Simulation summary

## monoclinic OsAsP (P2_1/c, #14)
DFT (r2SCAN) results
net magnetization: 0.00 Bohr magnetons per atom

## MoSe2 (R3m)
HSE06+D3 results
calculated energy gap: 1.14 eV
experiment: MoSe2 (3-layer polytype, R3m): optical gap = 1.51 eV (nanostructure, 2 layers, photoluminescence)

## cubic Pr3Cu3Sb4 (I-43d, #220), (110) slab
DFT (r2SCAN) results
remark: on (110), nearest to Cu and Sb
final-state energy for CH4 dissociation onto adjacent sites (r2SCAN): 0.20 eV

## tetragonal Zr4Ru3Ag2 (I4/mmm, #139), (001) slab, slab: large
the study of adsorption in BEEF-vdW (on RPBE's structures) results
BEEF-vdW error estimate for E_ads(H): 0.11 eV
σ(E_ads) of CO from the BEEF-vdW ensemble: 0.22 eV
BEEF-vdW ensemble uncertainty in the adsorption energy difference between H and CO: 0.12 eV

## tetragonal Pt2CuIn (P4/mmm, #123), (221) slab
DFT (r2SCAN) results
specific surface energy: 1.52 J m⁻²

## half-Heusler TaFeSb
r2SCAN+rVV10 results
ρ: 11.61 g/cm3
energy relative to the most stable decomposition products: -58 meV atom⁻¹
E_coh: 5.56 eV per atom

## Ca15Ti15Ru2O48 (P1), (1-10) surface
DFT (r2SCAN) results
remark: may be polar
specific surface energy: 1.35 J m⁻²

## hexagonal CaRe8Ru47 (P-6m2, #187)
DFT (r2SCAN) results
shear modulus: 192 GPa
Young modulus: 481 GPa

## GaAlSe3 (Cc), (101) surface
r2SCAN+rVV10 results
specific surface energy: 0.55 J m⁻²

## monoclinic Sr2CdS3 (P2/m, #10)
G0W0 with spin-orbit coupling results
calculated energy gap: 3.70 eV

## SrNdAlGeO6 (I-4)
DFT (r2SCAN) results
ρ: 6.57 g/cm3

## trigonal InSnNb2S4 (P-3m1, #164)
r2SCAN+rVV10 results
V/N: 20.8 Å³ per atom